Simulation summary

Formula  Symmetry  Case  Method  Remark  Result  observed
perovskite YTiO3  Pnma  -  r²SCAN+U  -  net moment 0.2 μB per atom  saturation moment per atom = 0.166 μB (single crystal)
MnNS  C2/m  -  r²SCAN+rVV10  -  volume 22 Å³ per atom  -
Al2IrO6  P42/mnm  -  hybrid DFT (HSE06)  -  calculated band gap 1.0 eV  -
NbMo6S8  #148  -  DFT (r2SCAN)  -  volume 17 Å³ per atom  -
MgCu2-type CeOs2  -  -  the RPA on the bulk modulus (on r²SCAN's orbitals)  -  bulk modulus by the RPA 262 GPa  -
ZrTi3CrMn3Fe4  #8  -  DFT (r2SCAN)  -  calculated band gap 0.0 eV  -
MnHfN2  #141  -  r²SCAN+U  -  volume 12 Å³ per atom  -
Ti3CrC4  I4/mmm  double counting: fixed, bands: r2scan, kelvin: 600  r²SCAN+DMFT at 600 K with a fixed double counting, paramagnetic  -  paramagnet's gap by DMFT 0.0 eV; paramagnet's largest lasting local moment along one axis by DMFT 0.70 μB; largest instantaneous local moment along one axis by DMFT 2.03 μB  -
Cs2HgO2  #139  -  DFT (r2SCAN)  -  shear modulus 10 GPa; Young's modulus 25 GPa  -
BiAlSe2F4  #4  -  r²SCAN+rVV10  -  net moment 0.0 μB per atom  -
ScCo2Pt  P4mm  -  DFT (r2SCAN)  -  volume 15 Å³ per atom  -
CaTiC  #129  -  DFT (r2SCAN)  -  energy of formation -0.2 eV per atom  -
MnNiAs  #186  -  DFT (r2SCAN)  -  shear modulus 26 GPa; Young's modulus 72 GPa  -
AlSi3  #74  -  DFT (r2SCAN)  -  volume 19 Å³ per atom  -
Cu4CrSe5  P-3m1  -  r²SCAN+rVV10  -  density 5.97 g/cm³; energy above competing phases 38 meV/atom; cohesive energy 3.71 eV/atom; states at Fermi level 0.55 per eV per atom  -
Co19NiAl15  #79  -  DFT (r2SCAN)  the magnetic order is undecided  largest atomic moment 1.75 μB; magnetisation 0.42 T; size of the spin polarisation at Fermi level 27 %; lead of parallel spins over the best other order -1.4 meV per magnetic atom  -